Formula, Symmetry, System, Method, Remark, Result, expt.
In3GaTe4, I-42m, -, DFT-PBEsol, -, lattice constant a 8.264 Å; lattice constant c 6.907 Å; density 6.510 g/cm³; mean distance to the nearest neighbour 2.881 Å, -
GeBi2Te4, No. 166, -, RPBE, doubtful: it includes the strain energy of another functional's geometry, formation energy 0.0 eV per atom, formation enthalpy -114 kJ/mol
Se, No. 152, +1.5% biaxial strain in the (0001) plane, PBE+D3(BJ), -, calculated smallest direct gap 0.663 eV, unstrained Se (P3221): smallest direct gap 1.95 eV (at an unstated temperature)
MoAsF, No. 160, +0.75% uniaxial strain along [1-100], GW (G0W0 from PBE), -, calculated smallest direct gap 1.888 eV, -
HfZrSn2O8, P-4m2, -, LAK, doubtful, hole mass (harmonic mean over directions) 2.126 m_e, -
wurtzite AlN, -, -, DFT-PBE, -, calculated band gap 4.0 eV, "band gap 6.05 eV (2H, direct)"
wurtzite GaN, No. 186, +3% biaxial strain in the (0001) plane, SevenNet-l3i5 (machine-learned potential), -, "energy relative to the unstrained cell 24.58 meV/atom; mean in-plane stress, positive in tension 10.62 GPa", -
tungsten aluminum sulfide W4AlS8, No. 216, -, PET-OMat-S (machine-learned potential), -, shear modulus (Hill average) 40.73 GPa; Young's modulus (Hill average) 106.4 GPa; elastic constant C11 138.2 GPa; elastic constant C12 68.42 GPa; elastic constant C44 45.16 GPa; Poisson's ratio (Hill average) 0.306, -
ZnCdAsCl, P-6m2, -, PET-OMAD-S (machine-learned potential), -, volume 24 Å³ per atom, -
zinc platinum silicide Zn3Pt3Si2, No. 47, at 8 GPa, DFT-PBEsol, -, lattice constant a 3.865 Å; lattice constant b 3.936 Å; lattice constant c 7.046 Å; density 12.97 g/cm³; mean distance to the nearest neighbour 2.601 Å, -
zinc-blende HgSe, F-43m, -, r2SCAN+rVV10, -, longitudinal speed of sound in a polycrystal 2.962 km/s; transverse speed of sound in a polycrystal 1.252 km/s; elastic Debye temperature 137.2 K, Debye temperature 151 K
zinc aluminum hafnium oxide ZnAl2HfO6, No. 164, -, r2SCAN+rVV10, -, hole mass (harmonic mean over directions) 1.697 m_e, -
Nb4Zr2C3N3, No. 156, "+2.4% biaxial strain in the (10-10) plane, other dimensions held", SevenNet-0 (machine-learned potential), -, "energy relative to the unstrained cell 24.14 meV/atom; mean in-plane stress, positive in tension 13.00 GPa", -
Ni, No. 225, +1.5% biaxial strain in the (001) plane, DFT-PBE, -, density 8.841 g/cm³; mean distance to the nearest neighbour 2.485 Å; shortest distance from Ni to its first shell of neighbours 2.485 Å; longest distance from Ni to its first shell of neighbours 2.525 Å; strain normal to the (001) plane -1.738 %, "unstrained Ni (fcc, Fm-3m): density 8.9 g/cm³ (298 K)"
tungsten platinum silicide WPt2Si3, No. 26, -, DFT (LDA), -, density of states within about 0.4 eV of the Fermi level 0.212 states/eV per atom, -
tetragonal K2SnBr6, P4/mnc, +2% uniaxial strain along [100], HSE06@PBE, -, calculated smallest direct gap 2.556 eV, -
potassium lanthanum zirconium oxide KLaZr2O6, No. 121, at 1.5 GPa, DFT (LDA), -, lattice constant a 5.639 Å; lattice constant c 8.315 Å; density 5.733 g/cm³; mean distance to the nearest neighbour 2.167 Å; shortest distance from La to its first shell of neighbours 2.399 Å; longest distance from La to its first shell of neighbours 2.399 Å, -
ScAgI4, P2/m, -, DFT (LDA), -, formation energy -1.2 eV per atom, -
magnesite (MgCO3), R-3c, -, PET-OMat-S (machine-learned potential), -, volume 10 Å³ per atom, volume 9.29 Å³/atom (diffraction)
Heusler AlFe2Mn, No. 225, -, DFT-PBEsol, not the ground state; doubtful, density of states within about 0.2 eV of the Fermi level 0.438 states/eV per atom; spin polarisation near the Fermi level 82.29 %, -
Sc2InAlN4, Cm, -, PET-OMat-S (machine-learned potential), -, volume 11 Å³ per atom, -
Al5PAs4, No. 160, on the lattice of Ga5PAs4, r2SCAN+D3(BJ), -, calculated band gap 1.7 eV, -
InCoVF6, P42nm, -, PBE+U, -, magnetic moment 0.0 μB per atom, -
iron silver carbide Fe5Ag5C2, No. 216, -, DFT-PBE, -, magnetic moment 0.6 μB per atom, -